Calculated properties

WTa35N18 (Cm, No. 8) / DFT-PBEsol / atomic volume 13.1 Å³ per atom
Ca5Y4Ge10 (Amm2) / DFT-r2SCAN / ΔHf -0.79 eV per atom
Gd3NbO7 (Cmcm) / r²SCAN+rVV10 / atomic volume 13.5 Å³ per atom
Ca2Si5N8 (Pmn21) / an estimate of Ce³⁺'s light (r²SCAN+U ΔSCF and a learned potential's force constants, scaled to measurement) / estimated Ce³⁺ 5d–4f photoluminescence (PL) energy 2.46 eV
Pd2Mn5 (Immm, No. 71) / DFT-r2SCAN / atomic volume 14.8 Å³ per atom
InBiSe2 (P21/m, No. 11), orbitals: Bi In Se / r²SCAN+rVV10 / relative Se-p weight at the valence band edge of the isolated layer 53 % / proportion of bismuth s states at the bottom of the conduction band of a free-standing single layer 0.00 % / Bi p contribution to the monolayer conduction band minimum 52 % / proportion of indium s states at the bottom of the conduction band of a free-standing single layer 1 % / In p contribution to the monolayer conduction band minimum 20 % / proportion of selenium s states at the bottom of the conduction band of a free-standing single layer 13 %
Mo4W2LiNa3Se8 (P-1, No. 2) / DFT-r2SCAN / bulk modulus 46 GPa
ordered SnTe0.5S0.5 (P21/m, No. 11), (011) slab / r²SCAN+rVV10 / surface energy per unit area 0.40 J m-2
TaLiO3 (Pnma, No. 62), (010) slab / DFT-r2SCAN / ionization energy 5.47 eV
Fe2Ca2O5 (R-3m, No. 166) / r²SCAN+U / mean specific surface energy of the Wulff polyhedron 0.72 J m-2 / relative area of the most exposed facet family in the Wulff construction 70 % / flatness of the equilibrium crystal shape 1.25 / elongation of the Wulff polyhedron 1 / sphericity Ψ of the equilibrium particle shape 0.84 / formation energy ΔEf for a 5 nm crystallite -2.293 eV per atom
Nb3Sc3C5 (Cm, No. 8) / DFT-r2SCAN / ρ 5.51 g cm⁻³ / cohesive energy 7.07 eV per atom / density of states at the Fermi level 0.278 per eV per atom
CrCs2O4 (Cmc21, No. 36) / DFT-r2SCAN / shear modulus 11 GPa / E-modulus 29 GPa
ZnRa2TeO6 (P-3m1, No. 164) / DD-r²SCANH with spin-orbit coupling / computed Eg 4.20 eV
ordered In0.5Al0.5F2 (C2/c, No. 15) / DFT-HSE06 / computed Eg 3.20 eV
tetragonal Tm2Ge2O7 / DFT-r2SCAN / ΔHf -2.90 eV per atom
patrónite (VS4), neutral vanadium vacancy (Vac_V), in the vanadium-rich limit / r²SCAN+rVV10 / E_form 4.29 eV